Within r2SCAN+D3(BJ), MoS4Se2Ti2 (#8) is found to have a mean distance between the molybdenum site and the 6 closest atoms of 2.447 Å. Within GGA-PBEsol, AlAuO4Si (#82) is found to have a lowest zone-center optical phonon frequency (negative if imaginary) of -59.45 cm⁻¹. C6H6S6 (P21/c) was studied in TASK, where its CBM effective mass equals 1.79 m0. Cd6SSe3Te2 (#156) was studied in GGA-PBEsol, where its ΔEf equals -0.39 eV/atom. PdCu2Al (P4/mmm) was studied in GGA-PBEsol, where its elastic stiffness coefficient c13 equals 135.0 GPa, its elastic stiffness coefficient c33 equals 210.7 GPa, its elastic stiffness coefficient c44 equals 83.94 GPa and its isotropic Poisson ratio (VRH) equals 0.343. Within rev-vdW-DF2, Pt2S6Zr (#12) (-1.5% strain along [010], no Poisson relaxation) is found to have a strain-induced change in total energy of 2.611 meV atom⁻¹ and an axial stress under uniaxial loading (tensile positive) of -2.684 GPa. Within GGA-PBEsol, ScAgSe2 (P3m1) (on the lattice of ScAgS2) is found to have an elastic stiffness coefficient c11 of 126.8 GPa, an elastic stiffness coefficient c12 of 106.3 GPa, an elastic stiffness coefficient c13 of 116.5 GPa, an elastic stiffness coefficient c33 of 169.1 GPa and an elastic stiffness coefficient c44 of -29.79 GPa. Cu2O2Sr (#141) ((100)-plane biaxial strain: +2%) was studied in rigid-ion Morse (force field), where its strain-induced change in total energy equals 5.789 meV atom⁻¹ and its average in-plane normal stress (+ tensile, − compressive) equals 3.191 GPa. Li4Nb4O7S (#8) ((001)-plane biaxial strain: +0.75%) was studied in BEEF-vdW, where its CBM effective mass equals 2.49 m0. Within LDA (VWN), MnSe4Ti2 (#12) (uud state) is found to have a total magnetic moment per atom of 0.17 μB/atom. Hg3PbTe4 (#121) was studied in SevenNet-0 (machine-learned potential), where its V/N equals 39.7 Å^3/atom. Within MACE-MPA-0 (machine-learned potential), URhGa5 (P4/mmm) (remark: without LO-TO splitting) is found to have a top zone-centre optical mode of 242 cm⁻¹. K4NaLiB2P4 (Cm) was studied in HSE, where its threshold energy for strong absorption (10 per micrometer) equals 2.996 eV, its R(589 nm) equals 17.64 %, its 589 nm refractive index equals 2.448, its imaginary refractive index (589 nm) equals 0.000, its 193 nm refractive index equals 1.776 and its imaginary refractive index (193 nm) equals 1.169. Hf3InN (Pm-3m) (on the lattice of Ti3InN) was studied in GGA-PBEsol, where its R(589 nm) equals 44.03 %, its 589 nm refractive index equals 3.317, its imaginary refractive index (589 nm) equals 2.251, its 193 nm refractive index equals 1.615 and its imaginary refractive index (193 nm) equals 1.986. Within r²SCAN, diamond cubic Si (Fd-3m) is found to have an isotropic shear modulus μ (Hill approximation) of 69.36 GPa, a VRH-averaged elastic modulus E of 168.2 GPa, an elastic stiffness coefficient c11 of 168.8 GPa, an elastic stiffness coefficient c12 of 61.84 GPa and an elastic stiffness coefficient c44 of 82.51 GPa. Measurements on it find a shear modulus of 68.1 GPa (Voigt average of single-crystal constants), a Young's modulus of 160 GPa (298 K), a C11 of 166 GPa (cubic, single crystal, 298 K), a C12 of 65.23 GPa (single crystal, 298 K) and a C44 of 80 GPa (cubic, single crystal, 298 K, adiabatic). Within HSEsol, B2O6PbZr (#148) is found to have a theoretical minimum direct band gap of 5.469 eV and a hole eff. mass (directional harmonic avg.) of 1.634 m0. Rb2LiCrI6 (P-3m1) (-2.25% biaxial strain in the (0001) plane) was studied in GGA-PBEsol, where its (0001) out-of-plane strain equals 0.636 %. AlBr6Sc (#225) (with the lattice vectors of ScGaBr6) was studied in DFT-LDA, where its CBM effective mass equals 0.56 m0. Fe3NiTa2 (#166) (120° spin configuration) was studied in DFT-LDA, where its D(E) averaged from about 0.2 eV below to about 0.2 eV above EF equals 1.844 states/eV per atom. Within MACE-MPA-0 (machine-learned potential), Cu4ScYZr6 (#107) is found to have a ΔEf of -0.12 eV/atom. Within r²SCAN, FeHfRuTi (#99) (remark: doubtful) is found to have an average Fermi velocity of 3.538 10⁵ m/s. Within GGA-PBEsol, In2LaPdPt (#129) (sheared by +2.25% between the [110] and [001] axes) is found to have a theoretical energy band gap of 0.00 eV. Within GGA-PBEsol, PS2Sc4Si (#67) is found to have a D(E) averaged from about 0.4 eV below to about 0.4 eV above EF of 0.261 states/eV per atom and an energy relative to the I-4m2 ordering of 3.050 meV atom⁻¹. MoP2 (molybdenum diphosphide) (#12) was studied in vdW-DF-cx, where its D(E) averaged from about 0.2 eV below to about 0.2 eV above EF equals 0.235 states/eV per atom. GeMnVW (#216) was studied in GGA-PBEsol (remark: not the ground state; doubtful), where its ΔEf equals 0.03 eV/atom. Within WC, AuCu3-type Al3Pu ((001)-plane biaxial strain: +3%) is found to have a theoretical energy band gap of 0.00 eV. B2NP (#38) was studied in r²SCAN (remark: doubtful: it includes the strain energy of another functional's geometry), where its ΔEf equals -0.33 eV/atom. Au2Br6Te (#148) was studied in TM (remark: doubtful), where its hole eff. mass (directional harmonic avg.) equals 1.380 m0. BiSCl (bismuth thiochloride) (#156) was studied in rev-vdW-DF2, where its theoretical minimum direct band gap equals 1.589 eV. Experimentally, BiSCl (Pnma) has a band gap of 1.9 eV (powder). LuRu (#221) (with the lattice vectors of ScRu) was studied in r²SCAN, where its bulk modulus B equals 213 GPa. MoNb7 (#123) was studied in MS0, where its V/N equals 17.4 Å^3/atom. alpha-krypton(II) fluoride was studied in DD-r2SCANH, where its theoretical energy band gap equals 8.42 eV.